When Ni2GeSi (P4/mmm, tetragonal) is calculated with PBE, the V/N is 13 Å3/atom.
Experiment gives unstrained InN (P63mc) a volume of 15.39 Å³/atom (diffraction). We ran GFN1-xTB (tight binding) on B1 indium nitride (under uniaxial strain of +0.8% in the [001] direction) and found that its V/N is 14 Å3/atom.
When BaZrGe2Si2 (Imm2) is calculated with PBE, the V/N is 23 Å3/atom.
When TiZrN2 (P4/mmm, tetragonal) is calculated with r2SCAN, the V/N is 11 Å3/atom.
We ran PET-OMat-S (machine-learned potential) on CdGaSe2Br (P2/m) and found that its E_f is -0.5 eV/atom.
Experiment gives unstrained ZrC (Fm-3m) a bulk modulus of 206 GPa (298 K). We ran PET-OMAD-S (machine-learned potential) on ZrC (zirconium carbide) (F-43m, cubic) (at the lattice parameters of SnC) and found that its bulk modulus B is 153 GPa.
When SnPbSTe (P4/mmm, tetragonal) is calculated with PBE, the E_f is -0.3 eV/atom.
We ran PBEsol on hexagonal molybdenum phosphide ((0001) plane strained biaxially by -1%) and found that its density of states within about 0.2 eV of the Fermi energy is 0.372 states/eV per atom, its mean Fermi velocity ⟨vF⟩ is 6.455 10⁵ m/s, its energy relative to the unstrained structure is 3.655 meV per atom and its mean in-plane stress σ∥ (positive = tensile) is -3.998 GPa.